At the HSE level, tetragonal Al1 La1 O3 (space group I4/mcm, No. 140) shows a calculated smallest valence-to-conduction band gap at the same k-point of 5.079 eV. In the lab, Al1 La1 O3 (R-3c) shows a band gap of 5.6 eV (single crystal, optical measurement).
According to LDA, MgSnO2 (space group Imma) has a calculated smallest valence-to-conduction band gap at the same k-point of 1.764 eV.
According to revTPSS, monoclinic Cd3 O8 Sc2 Sn1 (space group Cm, No. 8) (uniaxial [001] strain of +3%, laterally clamped) has a calculated smallest valence-to-conduction band gap at the same k-point of 1.189 eV.
At the HSE06@PBE level, GeSiO4 (space group Cmmm) (+2% biaxial strain in the (001) plane) shows a calculated smallest valence-to-conduction band gap at the same k-point of 4.785 eV.
According to LDA, monoclinic ordered Sn0.75Si0.25O2 (space group P2/m, No. 10) has a calculated smallest valence-to-conduction band gap at the same k-point of 1.376 eV.
At the GGA-PBE level, delafossite LaCuO2 (space group R-3m) (+0.75% biaxial strain in the (0001) plane) shows a calculated smallest valence-to-conduction band gap at the same k-point of 2.465 eV.
At the HSE level, trigonal ordered Mg0.5Zn1.5BeSe3 (space group P31m, No. 157) shows a calculated smallest valence-to-conduction band gap at the same k-point of 3.443 eV.
At the revPBE level, orthorhombic Ba1 Hf1 O6 Pb1 Zr1 (space group Pmmm, No. 47) (uniaxial [010] strain of +2%, laterally clamped) shows a calculated smallest valence-to-conduction band gap at the same k-point of 3.550 eV.
According to r²SCAN+rVV10, trigonal ordered MoS0.5Se0.5Te (space group P3m1, No. 156) (+2% (0001) biaxial strain) (remark: doubtful: the gap is so narrow that the bands may be crossed or inverted) has a calculated smallest valence-to-conduction band gap at the same k-point of 0.052 eV.
According to HSE, tetragonal Ge1 Se2 (space group I-42d, No. 122) (under uniaxial strain of +1.5% in the [001] direction) has a calculated smallest valence-to-conduction band gap at the same k-point of 2.576 eV. Experiment gives unstrained Ge1 Se2 (P21/c) a band gap of 2.74 eV (at an unstated temperature).
At the HSE06@PBE level, cubic F1 N1 Zr1 (space group F-43m, No. 216) (under uniaxial strain of +1% in the [001] direction) shows a calculated smallest valence-to-conduction band gap at the same k-point of 5.427 eV.
According to GGA-PBEsol, rhombohedral ordered OsGe0.25Si0.75 (space group R3, No. 146) (+3% (11-20) biaxial strain) has a calculated smallest valence-to-conduction band gap at the same k-point of 0.310 eV.
At the HSE06@PBE level, rhombohedral Ba2BiTaO6 shows a calculated smallest valence-to-conduction band gap at the same k-point of 3.696 eV. Measurements on Ba2BiTaO6 (R-3) find a band gap of 3.2 eV (film, 40 nm, optical absorption).
At the GGA-PBE level, a sheet of Hg2ClBr3 shows a calculated smallest valence-to-conduction band gap at the same k-point of 2.960 eV.
At the rSCAN level, tetragonal ordered In0.5Al0.5P (space group P-4m2, No. 115) (ε_biax = -1.5% in the (001) plane, all other strains zero) shows a calculated smallest valence-to-conduction band gap at the same k-point of 2.147 eV. Measurements on In0.5Al0.5P (alloy, F-43m) find a smallest direct gap of 2.69 eV (film, 5 K).
At the HSE06@PBE level, monoclinic Li1 Nb1 O2 S1 (space group Cc, No. 9) shows a calculated smallest valence-to-conduction band gap at the same k-point of 2.030 eV.
According to PBE0, wurtzite AlSb (+0.75% (0001) biaxial strain) has a calculated smallest valence-to-conduction band gap at the same k-point of 2.131 eV. As measured, unstrained AlSb (F-43m) has a smallest direct gap of 2.3 eV.
According to HSE06@PBE, tetragonal Bi2 O2 Se1 (space group I4/mmm, No. 139) (+1.2% (110) biaxial strain) has a calculated smallest valence-to-conduction band gap at the same k-point of 2.133 eV.
According to PW91, Ba2YNbO6 (space group Fm-3m) has a calculated smallest valence-to-conduction band gap at the same k-point of 3.012 eV. In experiments on Ba2YNbO6 (Fm-3m), the band gap is 3.8 eV (powder, diffuse reflectance).
At the r²SCAN level, hexagonal Mn1 S1 (space group P63/mmc, No. 194) (+3.38% [1-100]/[0001] shear strain) shows a calculated smallest valence-to-conduction band gap at the same k-point of 1.046 eV.
At the GGA-PBE level, rhombohedral Bi1 Cl12 Cs4 Ta1 (space group R-3m, No. 166) shows a calculated smallest valence-to-conduction band gap at the same k-point of 1.172 eV.
According to GFN1-xTB (tight binding), rhombohedral Ge1 N4 Si2 (space group R3m, No. 160) has a calculated smallest valence-to-conduction band gap at the same k-point of 2.899 eV.
At the HSE06@PBE level, BeTe (space group F-43m) shows a calculated smallest valence-to-conduction band gap at the same k-point of 4.438 eV. Experimentally, it has a smallest direct gap of 4.1 eV (zinc blende, 300 K, optical reflection).
At the LAK level, monoclinic ordered Hf0.5Zr0.5O2 (space group P21, No. 4) shows a calculated smallest valence-to-conduction band gap at the same k-point of 4.389 eV.